Sn3PtSe8 [C2/m], sheet, 2 layers; PBE0@PBE; calculated energy gap: 2.15 eV
monoclinic Sb3GaSe4Te2 [Cm]; r²SCAN+D4; calculated energy gap: 0.33 eV
BaSrSnTiO6 [Pmmm]; DFT (LDA); calculated energy gap: 2.61 eV
monoclinic ZnHg4CdSe6 [Cm]; DFT-PBEsol; calculated energy gap: 0.00 eV
zincblende cadmium sulfide [F-43m], (110)-oriented surface, 8.4 Å thin film; HSE06@PBE; calculated energy gap: 2.53 eV [experimental value: bulk CdS (cubic, F-43m): band gap = 2.5 eV (298 K)]
rhombohedral ordered SnS0.5Se0.5 [R-3m], (11-20)-oriented surface, 8.3 Å thin film; LAK; calculated energy gap: 1.08 eV
orthorhombic AgAu [Pmmn], (010)-oriented surface, 8.1 Å thin film; DFT-PBE; calculated energy gap: 0.00 eV
Pb2SnS2Te [I4mm]; DFT (LDA); calculated energy gap: 0.54 eV
GeS [R3m], (11-20) surface, 7.5 Å film; HSEsol (remark: doubtful: the cells may differ in a second way, such as a distortion that only some of them made, so their differences needn't come from the stated change); calculated energy gap: 1.35 eV [experimental value: bulk GeS (Pnma): band gap = 1.6 eV]
YNiC2 [Amm2], (010) surface, 4.5 Å film; DFT-PBEsol; calculated energy gap: 0.00 eV
rhombohedral BiSnSbTe4 [R3m], isolated sheet, 1 ML; SCAN; calculated energy gap: 0.75 eV
rhombohedral AlInCTe [R3m], (11-20)-oriented surface, 7.7 Å thin film; DFT (LDA); calculated energy gap: 0.98 eV
magnesium oxide (MgO); DFT-PBE; calculated energy gap: 4.12 eV [experimental value: band gap = 7.8 eV (magnesia)]
rhombohedral Zn6S4TeSe [R3]; HSE06@PBE; calculated energy gap: 2.52 eV
tetragonal ordered CdS0.5Se0.5 [P4/mmm], (110)-oriented surface, 10.9 Å thin film; DFT (LDA); calculated energy gap: 0.00 eV
rhombohedral ordered InP0.6Sb0.4 [R3m], (11-20)-oriented surface, 6.5 Å thin film; DFT-PBE; calculated energy gap: 0.55 eV
HfZr2S6 [C2/m], sheet, 1 layer; optB86b-vdW; calculated energy gap: 1.10 eV
tetragonal tin monophosphide, (110)-oriented surface, 5.4 Å thin film; DFT-PBEsol; calculated energy gap: 0.00 eV
hexagonal ordered Mg0.5Zn0.5Se [P63mc]; rVV10; calculated energy gap: 1.46 eV
tantalum nitride (TaN), film with its surfaces parallel to the (11-20) planes, ~9 Å thick; DFT-PBEsol; calculated energy gap: 0.00 eV
orthorhombic FeCo [Cmme]; DFT-PBE; calculated energy gap: 0.00 eV [experimental value: FeCo (phase not stated): band gap = 0 eV (metallic, no gap)]
CuAl2-type CrSb2 [I4/mcm], (101) surface, 10.8 Å film; DFT (r2SCAN); calculated energy gap: 0.00 eV [experimental value: bulk CrSb2 (Pnnm): band gap = 0.1 eV (single crystal, activated resistivity)]
CdI2-type FeBr2 [P-3m1], sheet, 4 layers; DFT-PBE; calculated energy gap: 0.00 eV
rhombohedral ordered K0.5Na0.5I [R-3m], (11-20)-oriented surface, 7.1 Å thin film; DFT (LDA); calculated energy gap: 3.34 eV